Computed values

* Al1 Ga2 N3 (P6_3mc), +3.38% shear strain between [0001] and [11-20]: PBEsol electron effective mass 0.21 m_e
* C40 chromium disilicide (P6_222): r2SCAN calculated band gap 0.6 eV [experimental value: band gap 0.3 eV (approximate)]
* Fe1 N3 Pb3 (P6_3/m): LDA calculated band gap 0.0 eV
* LiFePO4 (lithium ferrophosphate) (I-4): LDA+U (remark: doubtful: it includes the strain energy of another functional's geometry) energy relative to the Pnma structure 91.58 meV/atom
* Ba3 O9 Sr1 Ta2 (P-3m1), -3% biaxial strain in the (0001) plane: LDA lattice constant a 5.697 Å, lattice constant c 7.841 Å, density 7.576 g/cm³, mean distance to the nearest neighbour 2.145 Å, shortest distance from O to its first shell of neighbours 1.889 Å, longest distance from O to its first shell of neighbours 2.083 Å [experimental value: unstrained Ba3 O9 Sr1 Ta2 (P-3m1): a = 5.95, c = 7.47 Å (powder)]
* Hg6 S1 Se2 Te3 (P3m1): r2SCAN calculated band gap 0.0 eV
* Co2ZrV2 (I4/mmm): PBEsol formation energy 0.0 eV/atom
* beta′-NbRu, at 3 GPa: PET-OMat-S (machine-learned potential) lowest optical phonon at the zone centre (negative if imaginary) 150.1 cm⁻¹
* Na3InF6 (Fm-3m): PET-OMat-S (machine-learned potential) volume 16 Å³/atom
* KEuHfWO6 (F-43m), at 4.5 GPa: PBEsol magnetic moment 0.7 μB/atom
* SnWO5 (Pmn21): r2SCAN volume 14 Å³/atom
* C1 Ge1 Si2 (Pm), -0.75% biaxial strain in the (001) plane: PBE volume 15 Å³/atom